tetragonal CClP [I4mm, No. 107], under 1.5 GPa
functional: r2SCANh
theoretical direct gap E_g,dir: 3.904 eV

C3H9ClGe [P21/m], at 4 GPa
functional: HSE06+D3
theoretical direct gap E_g,dir: 7.076 eV

Li2SnF6 [P321]
functional: evGW0@r2SCAN
theoretical direct gap E_g,dir: 10.73 eV

BaSrSnO4 [Cmcm]
functional: GW (G0W0 from r2SCAN)
theoretical direct gap E_g,dir: 4.806 eV

tetragonal Rb2CaBr4 [I4/mmm, No. 139]
functional: GW (G0W0 from r2SCAN)
theoretical direct gap E_g,dir: 6.819 eV

CsCu2P [I41/amd]
functional: HSE06 hybrid DFT
theoretical direct gap E_g,dir: 2.104 eV

Mg2SnSiN4 [I-42m], at 3 GPa
functional: HSE06 hybrid DFT
theoretical direct gap E_g,dir: 3.392 eV
orientationally averaged effective hole mass (harmonic average): 1.313 mₑ

trigonal Zr2Sn2PtSe10 [P3m1, No. 156]
functional: HSE06 hybrid DFT
theoretical direct gap E_g,dir: 1.480 eV

orthorhombic GeSSe [Ima2, No. 46], in the unit cell of SiSSe
functional: HSE06+D3
theoretical direct gap E_g,dir: 2.870 eV
orientationally averaged effective hole mass (harmonic average): 2.189 mₑ

NiAs-type magnesium telluride [P6_3/mmc, No. 194]
functional: HSE06 hybrid DFT
theoretical direct gap E_g,dir: 2.746 eV
orientationally averaged effective hole mass (harmonic average): 0.310 mₑ
lab value: MgTe (F-43m): band gap 3.6 eV

hexagonal ordered W0.25Mo0.75Se2 [P-6m2, No. 187], -1% equibiaxial strain in (0001)
functional: M06-SX
theoretical direct gap E_g,dir: 2.141 eV

trigonal ordered AgCl0.5I0.5 [P3m1, No. 156], uniaxial [11-20] strain of +1%
functional: DFT (PBEsol)
theoretical direct gap E_g,dir: 0.804 eV